BrN<sub>2</sub>ScV<sub>2</sub> (P-6m2), neutral N vacancy defect, pure-element reservoirs, 24-atom supercell
functional: GGA-PBE
remark: doubtful: it includes the strain energy of another functional's geometry
defect formation enthalpy ΔH<sub>f</sub>: 3.4 eV

C (R-3m), sheet, 3 layers
functional: optB88-vdW
remark: doubtful
workfunction: 4.4 eV
experiment: C (graphene, P63/mmc): work function 4.34 eV (monolayer, film)

magnesium metasilicate (MgSiO<sub>3</sub>) (C2/m), (100) facet, slab thickness = 18.5 Å
functional: GGA-PBEsol
CBM depth below vacuum: 3.3 eV

BiSb<sub>3</sub>Te<sub>6</sub> (Pm), sheet, N = 2 layers
functional: HSE06 hybrid DFT
CBM depth below vacuum: 4.3 eV

ordered GaAs<sub>0.5</sub>Sb<sub>0.5</sub> (P3m1), Cd incorporated on the Ga sublattice (next to 3 As and 1 Sb), 1 of 18 replaced
functional: MACE-MPA-0 (machine-learned potential)
substitution energy E<sub>sub</sub>: 0.2 eV

L21 MnNi<sub>2</sub>Sn (110) surface, slab thickness = 4.2 Å
functional: r2SCAN+rVV10
workfunction: 4.5 eV

beta-PbO (Pbcm), sheet, 2 layers
functional: PBE+D3(BJ)
theoretical lowest direct bandgap: 2.607 eV
experiment: bulk PbO (P4/nmm): smallest direct gap 2.84 eV (300 K, optical absorption)

indium bismuthide (InBi) (P4/nmm), (001) facet, slab thickness = 19.6 Å
functional: revPBE
workfunction: 4.2 eV

In3Al2P4Sb (Cm), (010) surface, 4.1 Å film
functional: SCAN
CBM depth below vacuum: 3.8 eV

orthorhombic Mo3ReS8 (Pmm2), Cl_S (site 1 of 4), dopant: Cl, 12.5%
functional: PBE+D3(BJ)
electronic density of states near the Fermi level (within about 0.4 eV): 0.440 states/eV per atom

TaSnS4 (P2/m), sheet, 1 layer
functional: DFT-LDA
cleaving energy: 0.2 J/m2

NaLiTaNbO6 (C2)
functional: HSEsol
remark: doubtful: it includes the strain energy of another functional's geometry
ΔE<sub>mix</sub> vs. C2 Li<sub>2</sub>TaNbO<sub>6</sub> and C2 Na<sub>2</sub>TaNbO<sub>6</sub>: -1.672 meV/atom

FH<sub>3</sub>Tl<sub>4</sub>, sheet
functional: GGA-PBE
remark: doubtful
ionization energy: 4.5 eV

tetragonal strontium disilicide
functional: MACE-MPA-0 (machine-learned potential)
cell volume per atom: 23 Å³/atom
experiment: volume 22.63 Å³/atom (diffraction)

Al<sub>2</sub>Co<sub>3</sub>GeO<sub>8</sub> (Imm2)
functional: WC
remark: doubtful
electronic density of states near the Fermi level (within about 0.4 eV): 0.416 states/eV per atom
spin polarisation in the vicinity of the Fermi level: -2.00 %

AlRu<sub>2</sub>Ti (P4/mmm)
functional: GGA-PBEsol
electronic density of states near the Fermi level (within about 0.4 eV): 0.549 states/eV per atom

ordered PbS<sub>0.5</sub>Se<sub>0.5</sub> (100) surface (P4/nmm), slab thickness = 8.5 Å
functional: HSE06@PBE
CBM depth below vacuum: 3.2 eV

Fe2P2S3Se3 (Cm), sheet, 2 layers
functional: rVV10
cleaving energy: 0.4 J/m2

BaMg<sub>2</sub>P<sub>2</sub> (P-3m1), Rb incorporated on the Ba sublattice, dopant: Rb, 25%
functional: r2SCAN meta-GGA
lattice parameter a: 4.338 Å
c-axis lattice parameter: 7.736 Å
mean distance between the dopant and its 6 nearest neighbours: 3.356 Å
volume change per atom: 0.772 %

chromium (Cr) (Im-3m)
functional: BLYP
remark: doubtful
electronic density of states near the Fermi level (within about 0.4 eV): 0.807 states/eV per atom

O<sub>7</sub>SSi<sub>2</sub>SnZr (Cm)
functional: SCAN
electron effective mass: 0.57 m_e

potassium hexachloropalladate(IV) (K<sub>2</sub>PdCl<sub>6</sub>) (Fm-3m), (111) facet, slab thickness = 5.7 Å
functional: GGA-PBE
average distance from each atom to its closest neighbor: 2.553 Å
film thickness measured between the outermost atomic centers: 2.724 Å
separation of the closest pair of atoms: 2.350 Å

bismuth telluroiodide (BiTeI) (P3m1), neutral I-on-Te antisite, 27 atoms per supercell
functional: r2SCAN+D3(BJ)
mean radial displacement of the defect's first coordination shell (positive outward): 0.111 Å
largest host-atom relaxation distance: 0.111 Å

rutile MgF2 (P42/mnm), (001) surface, 6.2 Å film
functional: revTPSS
CBM depth below vacuum: 1.8 eV